Calculated properties

Sc₆IrCo₅ [Cmmm, #65] by DFT (PBEsol) => net moment 0.03 μB/atom
Nb₂TiVO₈ [Cmmm, #65] by DFT (PBEsol) => net moment 0.21 μB/atom
VMnFeIn [F4̄3m, #216] by DFT-LDA => net moment 0.21 μB/atom
H₄MnAs₃NS₆ [R3, #146] by BLYP => net moment 0.33 μB/atom
Sc₂MnNi₃ [Cmmm, #65] by WC => net moment 0.66 μB/atom
LaYMn₄Si₄ [Cmmm, #65] by HISS => net moment 1.63 μB/atom
Fe2MnPd [Fm-3m], at 20 GPa by r2SCAN meta-GGA => net moment 2.41 μB/atom
ScRhCoGe [F4̄3m, #216], under 15 GPa by LAK => net moment 0.25 μB/atom
ScV₂O₆ [C2/m, #12] by BEEF-vdW => net moment 0.11 μB/atom
LaMnNP [P4/nmm] by r2SCAN meta-GGA => net moment 0.47 μB/atom
NiLu2S4 [Fd-3m] by WC (remark: not the ground state) => net moment 0.25 μB/atom
CrFe₅Si₂ [I4/mmm, #139], using the CrFe₅Al₂ cell parameters by r2SCAN meta-GGA (remark: doubtful: the cell isn't fully relaxed) => net moment 1.61 μB/atom
Mg₃ZnV₂O₈ [R3̄m, #166], -1.2% strain applied along the [0001] axis by r2SCAN meta-GGA => net moment 0.14 μB/atom
Mn2CoGe [F-43m] by r2SCAN meta-GGA => net moment 2.24 μB/atom; vs experiment: saturation moment per atom 0.7475 μB (polycrystal, 5 K, SQUID)
MnIrO₄ [P2₁, #4] by rVV10 => net moment 0.36 μB/atom
weberite-type Gd₃NbO₇ [C222₁, #20], +4.5% [010]/[100] shear strain by r2SCAN meta-GGA => net moment 1.91 μB/atom
Sr₂Cr₂O₅ [Pmmm, #47], using the Sr₂Ti₂O₅ cell parameters by HSE06 hybrid DFT => net moment 0.67 μB/atom
Mn3Co4Si [P4/mmm] by r2SCAN meta-GGA => net moment 1.66 μB/atom
K₂SrMnV₂O₈ [P3̄m1, #164] by DFT (PBEsol) => net moment 0.36 μB/atom
Mn₄Co₈SnPb₃ [Pm3̄m, #221], uniaxial [001] strain of +1.6%, laterally clamped by DFT (PBEsol) => net moment 1.27 μB/atom
Cd2Ru3O8 [C2/m] by DFT-LDA => net moment 0.02 μB/atom
SrVNiAs₂ [I4̄m2, #119] by r2SCAN meta-GGA => net moment 0.23 μB/atom
CrHf2NbN4 [C2/m], on the lattice of CrTi2NbN4 by OFR2 => net moment 0.20 μB/atom
RuFeCo₄ [Pmmm, #47] by DFT (PBEsol) => net moment 1.21 μB/atom